Benchmark for LaO (Fm-3m)

Band gap
- calculated, PBEsol: 0.00 eV
- calculated, PBE: 0.00 eV
- calculated, HSE06: 0.00 eV
- calculated, HSEsol: 0.00 eV
- calculated, RPBE: 0.00 eV
- calculated, LDA: 0.00 eV
- calculated, WC: 0.00 eV
- calculated, PBE+D4: 0.00 eV
- calculated, PBE+D3: 0.00 eV
- calculated, revPBE: 0.00 eV
- calculated, r2SCAN: 0.00 eV
- calculated, MS2: 0.00 eV
- calculated, optPBE-vdW: 0.00 eV
- lab: 0 eV (NaCl type, metallic, no gap)

Debye temperature
- calculated, r2SCAN: 387.6 K
- calculated, PBEsol: 392 K
- calculated, MACE-MPA-0 (machine-learned potential): 377.4 K
- calculated, PET-OMAD-S (machine-learned potential): 413 K
- lab: 305 K (polycrystal, calorimetric, normal-state heat capacity)

Lattice constant a
- calculated, PBEsol: 5.092 Å
- lab: 5.144 Å (powder)
- lab: 5.145 Å (polycrystal, 295 K, synchrotron powder XRD)